{"compound": "AgCd2InSe4", "space_group": "I-42m", "method": "HSE06 hybrid DFT", "computed minimum direct band gap [eV]": 1.18, "density [g/cm3]": 5.54, "energy above the lowest-energy combination of other phases [meV/atom]": 1}
{"compound": "BaLa2PtO5", "space_group": "P4/mbm", "method": "HSE06 hybrid DFT", "computed minimum direct band gap [eV]": 3.99}
{"compound": "Ca2PbO4", "space_group": "Pbam", "method": "HSE06 hybrid DFT", "computed minimum direct band gap [eV]": 3.07, "computed electronic band gap Eg with SOC included [eV]": 2.79, "measured": "band gap 2.94 eV (orthorhombic, powder)"}
{"compound": "RhSbTe", "space_group": "P213", "method": "HSE06 hybrid DFT", "computed minimum direct band gap [eV]": 1.00}
{"compound": "Na8ZrO6", "space_group": "R-3", "method": "HSE06 hybrid DFT", "computed minimum direct band gap [eV]": 4.47, "computed electronic band gap Eg with SOC included [eV]": 4.35}
{"compound": "barium ferroniobate (Ba2FeNbO6)", "space_group": "Fm-3m", "method": "r2SCANh", "computed minimum direct band gap [eV]": 2.98, "density [g/cm3]": 6.51, "energy above the lowest-energy combination of other phases [meV/atom]": -32}
{"compound": "Mg2ZnP2", "space_group": "P3m1", "method": "r2SCAN+rVV10", "computed minimum direct band gap [eV]": 1.89}
{"compound": "GeSeCl2", "space_group": "Pnna", "method": "HSE06 hybrid DFT", "computed minimum direct band gap [eV]": 3.47, "computed electronic band gap Eg with SOC included [eV]": 3.41}
{"compound": "FeAlO3", "space_group": "R-3", "method": "HSE06 hybrid DFT", "computed minimum direct band gap [eV]": 3.54, "density [g/cm3]": 4.67, "energy above the lowest-energy combination of other phases [meV/atom]": 38}
{"compound": "stannite Cu2HgSnSe4", "space_group": "I-42m", "method": "HSE06 hybrid DFT", "computed minimum direct band gap [eV]": 0.35, "computed electronic band gap Eg with SOC included [eV]": 0.28, "density [g/cm3]": 6.35, "energy above the lowest-energy combination of other phases [meV/atom]": -17, "measured": "band gap 0.17 eV (tetragonal), band gap 0.17 eV (stannite, 300 K, direct), density 6.514 g/cm³ (tetragonal, calculated from lattice parameters, X-ray)"}
{"compound": "Li2Sn2S3", "space_group": "C2/c", "method": "HSE06 hybrid DFT", "computed minimum direct band gap [eV]": 1.22}
{"compound": "NaBa3NbO6", "space_group": "R-3c", "method": "HSE06 hybrid DFT", "computed minimum direct band gap [eV]": 4.64}